Calculations on the Ir-Ni-Cu-Ag compound IrNiCuAg4 (space group Cm) with vdW-DF-C09 yield a N(E) within ~0.4 eV of EF of 0.789 states/eV per atom. Calculations on the neutral N interstitial (N_i) in Mg-Ta-Pd compound MgTa2Pd9 (space group P4/mmm) (24-atom supercell) with r2SCAN+D3(BJ) yield a N(E) within ~0.4 eV of EF of 0.295 states/eV per atom. Calculations on Ta2Te3 (space group P21/m) with DFT (r2SCAN) yield a N(E) within ~0.4 eV of EF of 0.358 states/eV per atom. With PBEsol+U, we obtain for P replacing O (P_O) in infinite-layer CaCuO2 (sublattice concentration 1/16) a N(E) within ~0.4 eV of EF of 0.270 states/eV per atom. Calculations on Cd replacing Mg (Cd_Mg) in Ca-Mg-Au compound CaMg2Au2 (space group I4/mmm) (sublattice concentration 1/10) with DFT-PBEsol yield a N(E) within ~0.4 eV of EF of 0.437 states/eV per atom. Calculations on a neutral Rh-on-Au antisite in SrRhAuGa2 (space group P4/nmm) (30-atom cell) with DFT-PBEsol yield a N(E) within ~0.4 eV of EF of 0.409 states/eV per atom. Calculations on the Y-Zr-Rh compound Y2ZrRh3 (space group P-3m1) with DFT-PBEsol yield a N(E) within ~0.4 eV of EF of 0.628 states/eV per atom. With optB86b-vdW, we obtain for platinum nickel selenide (Pt3NiSe8) (space group R-3m) a N(E) within ~0.4 eV of EF of 0.261 states/eV per atom. Calculations on the neutral B interstitial (B_i) in InSb4Te7 (space group P-3m1) (36-atom supercell) with DFT (LDA) yield a N(E) within ~0.4 eV of EF of 0.233 states/eV per atom. With hybrid DFT (HSE06), we obtain for a neutral vacant Ga site (Va_Ga) in Sc-Ag-Ga compound Sc2AgGa2 (space group P4/mbm) (30-atom supercell) a N(E) within ~0.4 eV of EF of 0.488 states/eV per atom. Calculations on the Mg-In compound MgIn2 (space group I4/mmm) with DFT-PBEsol yield a N(E) within ~0.4 eV of EF of 0.432 states/eV per atom. With HISS, we obtain for Ti3VC2N2 (space group P4/mmm) a N(E) within ~0.4 eV of EF of 0.332 states/eV per atom. Calculations on a neutral vacant Hf site (Va_Hf) (site 2 of 3) in Hf3Zr2CN4 (space group R3m) (30-atom supercell) with HSEsol yield a N(E) within ~0.4 eV of EF of 0.200 states/eV per atom. With DFT (r2SCAN), we obtain for a neutral vacant Y site (Va_Y) in strontium magnesium yttrium sulfide (Sr3MgY3S8) (space group R-3m) (30-atom supercell) a N(E) within ~0.4 eV of EF of 0.276 states/eV per atom. With HSE12s, we obtain for As replacing Mn (As_Mn) in Heusler MnCo2Si (sublattice concentration 1/8) a N(E) within ~0.4 eV of EF of 0.466 states/eV per atom, a spin polarisation near the Fermi level of -46.96 %, a cell spin magnetic moment of 45.8 Bohr magnetons and a largest on-site spin moment of 3.802 Bohr magnetons. Calculations on Mg3Y2Au2 (space group Cmmm) with DFT-PBEsol yield a N(E) within ~0.4 eV of EF of 0.586 states/eV per atom and a maximum zone-centre vibrational frequency of the computational cell of 256.1 cm⁻¹. With vdW-DF3-opt1, we obtain for Hf replacing Zr (Hf_Zr) in Zr-Co compound Zr2Co (space group I4/mcm) (sublattice concentration 1/16) a N(E) within ~0.4 eV of EF of 1.133 states/eV per atom. Calculations on lanthanum manganese oxide (LaMn7O12) (space group Im-3) with DFT-PBEsol yield a N(E) within ~0.4 eV of EF of 0.458 states/eV per atom, a spin polarisation near the Fermi level of -24.15 % and a largest on-site spin moment of 3.430 Bohr magnetons. Experiment gives LaMn7O12 (C2/m) an ordered moment of 3.86 μB (for Mn, the largest, on the A-site manganese, at 1.5 K, by neutron diffraction, on a powder). Calculations on Bi replacing Sn (Bi_Sn) (site 1 of 5) in tin germanide (Sn5Ge11) (space group Cm) (sublattice concentration 1/15) with hybrid DFT (HSE06) (remark: doubtful) yield a N(E) within ~0.4 eV of EF of 0.114 states/eV per atom. With r2SCAN+SOC, we obtain for Sc replacing Ca (Sc_Ca) in Ca-Pt-Al compound CaPt3Al2 (space group P6/mmm) (x_Sc = 16.7%) a N(E) within ~0.4 eV of EF of 0.302 states/eV per atom. With r2SCAN+D3(BJ), we obtain for Y replacing Ta (Y_Ta) (site 3 of 3) in 4Ha-TaSe2 (x_Y = 25%) a N(E) within ~0.4 eV of EF of 0.699 states/eV per atom. Calculations on lanthanum vanadium oxide (LaVO3) (space group R-3c) with DFT (r2SCAN) (remark: not the ground state) yield a N(E) within ~0.4 eV of EF of 0.454 states/eV per atom, a spin polarisation near the Fermi level of 100 % and a largest on-site spin moment of 1.592 Bohr magnetons. Measurements on LaVO3 (distorted perovskite, Pnma) find an ordered moment of 1.3 μB (for V, neutron scattering). With DFT (r2SCAN), we obtain for the neutral H interstitial (H_i) in platinum silver fluoride (PtAgF6) (space group R-3) (32-atom supercell) a N(E) within ~0.4 eV of EF of 0.594 states/eV per atom. Calculations on In substituting for Ge in TaNbGe (space group Pnma) (1 in 8) with DFT-PBEsol yield a N(E) within ~0.4 eV of EF of 0.390 states/eV per atom.